Simulation summary

1. Ru6Sn5P (Immm, #71): r2SCAN formation energy -0.01 eV per atom
2. PtV2S6 (C2/m, #12): rVV10 formation energy -0.76 eV per atom
3. YTaN2O (Ima2): r2SCAN formation energy -2.21 eV per atom
4. PbCdSnTe3 (P3m1, #156): LDA (remark: doubtful: it includes the strain energy of another functional's geometry) formation energy -0.26 eV per atom
5. SrLiAs (P63/mmc, #194): LDA (remark: doubtful: it includes the strain energy of another functional's geometry) formation energy -1.07 eV per atom
6. ScRu2GeSi (I4mm): r2SCAN formation energy -0.71 eV per atom
7. CaMgAu4 (F-43m, #216): r2SCAN (remark: doubtful: it includes the strain energy of another functional's geometry) formation energy -0.49 eV per atom
8. Sc2NiIn8 (P4/mmm, #123): PBEsol formation energy -0.31 eV per atom
9. Ge3Sn2Se5 (I4/mmm, #139): r2SCAN formation energy -0.23 eV per atom
10. Al5N2P2As (I-4m2, #119): revTPSS (remark: doubtful: it includes the strain energy of another functional's geometry) formation energy -0.62 eV per atom
11. MAX-phase Zr2InN: LDA (remark: doubtful: it includes the strain energy of another functional's geometry) formation energy -1.35 eV per atom
12. Ag2TiSSe2 (Cmc21, #36): rSCAN (remark: doubtful: it includes the strain energy of another functional's geometry) formation energy -0.69 eV per atom
13. In2BiSe (Fd-3m, #227): rev-vdW-DF2 (remark: doubtful: it includes the strain energy of another functional's geometry) formation energy -0.15 eV per atom
14. MgCdCl2 (P63/mmc, #194): vdW-DF-C09 formation energy -1.47 eV per atom
15. Ba4CuAuBi2 (P4/mmm, #123): PET-OMat-S (machine-learned potential) formation energy -0.66 eV per atom
16. Au2InSn (R3m): MACE-MPA-0 (machine-learned potential) formation energy -0.15 eV per atom
17. calcium carbide (CaC2) (P42/mnm, #136): r2SCAN formation energy -0.17 eV per atom [experimental value: CaC2 (I4/mmm): formation enthalpy = -62.7 kJ/mol (298 K)]
18. HfPt2 (I4/mmm, #139): r²SCAN+rVV10 formation energy -1.10 eV per atom
19. Hg2Cd3S4Te (R3m): PET-OMat-S (machine-learned potential) formation energy -0.42 eV per atom
20. Mg3Zn3Se4Te2 (P3m1, #156): AM05 formation energy -0.75 eV per atom
21. CdSbO2F (P21/m): SevenNet-0+D3(BJ) (machine-learned potential) formation energy -1.61 eV per atom
22. SbAs7O12 (P1, #1): PBEsol+D3 (remark: doubtful: it includes the strain energy of another functional's geometry) formation energy -1.05 eV per atom
23. NbSnS2Se2 (C2/m, #12): LDA (remark: doubtful: it includes the strain energy of another functional's geometry) formation energy -0.66 eV per atom
24. NbVI6 (P-31m, #162): LDA (remark: doubtful: it includes the strain energy of another functional's geometry) formation energy -0.82 eV per atom
25. AlBiSiS (P3m1, #156): r²SCAN+D3(BJ) formation energy -0.32 eV per atom
26. VPt3 (P63/mmc, #194): r2SCAN formation energy -0.50 eV per atom [experimental value: VPt3 (I4/mmm): formation enthalpy = -110 kJ/mol, or -0.284 eV/atom (direct synthesis calorimetry at 1473 K)]
27. Nb2PdSe4 (C2/m, #12): PET-MAD-S 1.6 (machine-learned potential) formation energy -0.83 eV per atom
28. V2Ta3Mo2C7 (R3m, #160): PBEsol formation energy -0.39 eV per atom
29. Mg2PdH4 (I4/mmm, #139): RPA@r²SCAN formation energy -0.22 eV per atom
30. MnSnPb (Ima2, #46): PBEsol formation energy 0.15 eV per atom
31. In7GaAs4Sb4 (Pm, #6): PET-OMat-S (machine-learned potential) formation energy -0.15 eV per atom
32. MgSc3C (Cmmm, #65): BEEF-vdW formation energy -0.33 eV per atom